Computed values

## LiNa2Pb [F-43m, no. 216]
LDA results
cell volume per atom: 23.3 Å^3/atom

## Ge2NbSb2Zr [P4mm, no. 99]
LDA results
cell volume per atom: 19.4 Å^3/atom

## AlBBe [F-43m, no. 216]
r2SCAN+SOC results
cell volume per atom: 10.1 Å^3/atom

## F6NiSc [R-3, no. 148], at p = 1.5 GPa
r2SCAN+rVV10 results
cell volume per atom: 11.8 Å^3/atom

## ZnInGaSe4 [I-4]
PBEsol results
cell volume per atom: 24.9 Å^3/atom

## HgMgS3Zn [Imm2, no. 44]
PBEsol results
cell volume per atom: 22.2 Å^3/atom

## ZnCN2 (zinc cyanamide) [R-3m, no. 166]
LDA results
cell volume per atom: 10.1 Å^3/atom
experimental value: ZnCN2 (I-42d): volume = 13.16 Å³/atom (293 K, diffraction)

## AuInNiSn [P3m1, no. 156], +0.75% (11-20) biaxial strain
optB88-vdW results
cell volume per atom: 20.3 Å^3/atom

## AgCd2GaSe4 [I-42m]
PBEsol results
cell volume per atom: 26.2 Å^3/atom

## Al3NiRu2 [Cmmm, no. 65]
LDA results
cell volume per atom: 12.5 Å^3/atom

## KHF2 (potassium bifluoride) [R-3m, no. 166]
r2SCAN+rVV10+SOC results
cell volume per atom: 16.7 Å^3/atom
experimental value: KHF2 (I4/mcm): volume = 13.68 Å³/atom (diffraction)

## Pt2Zr [I4/mmm, no. 139]
r2SCAN results
cell volume per atom: 17.5 Å^3/atom